PET-OMAD-S (machine-learned potential) run on WAlO4 (Pmmm) finished: volume per atom = 10.2 Å³ per atom [measured: WAlO4 (C2/m): volume 9.78 Å³/atom (diffraction)]